DFT results

[rev-vdW-DF2] WTe2, isolated sheet, bilayer, one layer rotated by 180°, Te directly above W: cell parameter a = 3.534 Å, average distance from each atom to its closest neighbor = 2.735 Å, distance between the outermost atomic planes = 10.70 Å, centre-to-centre interlayer spacing = 7.053 Å
[HSE06@PBE] SnBiSbTe4, sheet, two layers, turned 180°, Te over a deeper Te (remark: doubtful): electron affinity (EA) = 4.1 eV
[GGA-PBEsol] tetragonal Li2SrTa2O7 (#139): D_calc = 6.750 g/cm3, average distance from each atom to its closest neighbor = 2.033 Å, cell parameter a = 3.948 Å, lattice constant c = 18.17 Å, mean Ta–neighbor distance (6 nearest neighbors) = 1.984 Å; vs measured: a = 3.95, c = 18.2 Å (diffraction)
[GGA-PBE] tetragonal Rb2SnCdI6 (#83): D_calc = 4.332 g/cm3, average distance from each atom to its closest neighbor = 3.209 Å, cell parameter a = 8.395 Å, lattice constant c = 6.329 Å, mean Rb–neighbor distance (8 nearest neighbors) = 4.012 Å
[PBE+D3(BJ)] SnS2, isolated sheet, bilayer, 0° twist, S atop S: E_vac − E_VBM = 6.7 eV
[LDA] BaSrTiRuO6 (P4/mmm), 2 + 2 superlattice (remark: doubtful): magnetization M = 0.0 Bohr magnetons per atom
[PBE+D3(BJ)] InSbSeTe2, isolated sheet, bilayer, 0° twist, Te atop Te: bilayer E_bind per unit area = 0.248 J m-2
[PBE+D3(BJ)] VTe2, isolated sheet, bilayer, 180° twist, Te on top of Te: density of states N(E) averaged over approximately E_F ± 0.2 eV = 0.632 states/eV per atom, spin polarization P close to the Fermi level = -16.57 %, maximum local spin moment = 0.672 μ_B, bilayer E_bind per unit area = 0.370 J m-2